Calculated properties

compound & space group & system & theory & cell volume per atom [A^3/atom] & observed \\
\hline
orthorhombic AgRb$_2$CsF$_4$ & Imm2 & - & GGA-PBEsol & 21.5 & - \\
monoclinic VRbOCl$_4$ & C2 & - & SOGGA & 24.8 & - \\
Ti3Ru2PtFe3Al3 & Imm2 & - & HSE & 13.1 & - \\
orthorhombic SrBaO$_4$ & Cmmm & +0.5% biaxial strain in the (100) plane & r2SCAN+D4 & 15.4 & - \\
HfZrO4 & P-4m2 & 1 + 1 superlattice & GGA-PBEsol & 11.0 & - \\
Cs3LaLu2S6 & Cm & - & DFT-LDA & 27.5 & - \\
D022 Al$_3$Ta & - & - & rSCAN & 15.6 & volume = 15.75 Å³/atom (293 K, diffraction) \\
tetragonal ZnAgPtPd & I4/mmm & - & r2SCAN+SOC & 15.0 & - \\
tetragonal B$_2$PAs & P-4m2 & - & GGA-PBEsol & 12.5 & - \\
orthorhombic Hf$_6$Te$_3$Se & Amm2 & - & SCAN+rVV10 & 23.9 & - \\
hexagonal SnTi$_6$Sb$_2$ & P-62m & - & r2SCAN+SOC & 19.0 & - \\
TiCd2 & P6/mmm & - & HSE & 19.9 & - \\
tetragonal Ag$_3$Au$_4$ & I4/mmm & - & HSE & 17.6 & - \\
tetragonal ZnCuAgSiTe$_4$ & I-4 & - & PET-OMAD-S (machine-learned potential) & 27.7 & - \\
orthorhombic Li$_2$KF$_3$ & Immm & -0.8% biaxial strain in the (010) plane & GGA-PBEsol & 11.4 & - \\
tetragonal ZnAu$_2$Mg$_3$ & P4/mmm & - & GGA-PBEsol & 17.3 & - \\
orthorhombic Sc$_2$SSe$_2$ & Immm & - & PET-MAD-S 1.6+D3(BJ) (machine-learned potential) & 22.7 & - \\
V8Au & I4/mmm & - & GGA-PBEsol & 13.4 & - \\
cubic Ru$_3$Si & Fm-3m & - & LAK & 14.2 & - \\
cubic Pt$_4$YMg & F-43m & - & mBEEF & 17.3 & - \\
hexagonal Ir$_3$Ru$_3$W$_2$ & P-6m2 & - & GGA-PBEsol & 14.1 & - \\
trigonal CuYTe$_2$ & P3m1 & - & DFT-LDA & 26.5 & - \\
tetragonal AlGa$_2$NAs$_2$ & I-4m2 & at 5 GPa & HSE & 17.6 & - \\
Pt5Mg & P4/mmm & - & OFR2 & 15.1 & - \\
trigonal Sc$_2$YC$_2$ & P-3m1 & - & r²SCAN & 18.3 & - \\
Ba3MgO4 & Pmmm & - & mBEEF & 18.6 & - \\
trigonal Rh$_9$Cr$_2$V & P-3m1 & - & PET-OMat-S (machine-learned potential) & 13.6 & - \\
GeSi3 & C2/m & - & GFN1-xTB (tight binding) & 22.5 & - \\
BaMg4La & F-43m & - & GGA-PBEsol & 29.7 & - \\
trigonal HgLaKBr$_6$ & P312 & at 1 GPa & LAK & 35.7 & - \\
tetragonal AlCu$_2$Ta & P4mm & - & MACE-MPA-0 (machine-learned potential) & 14.1 & - \\
B3PAsSb & P3m1 & at 8 GPa & r²SCAN & 13.7 & - \\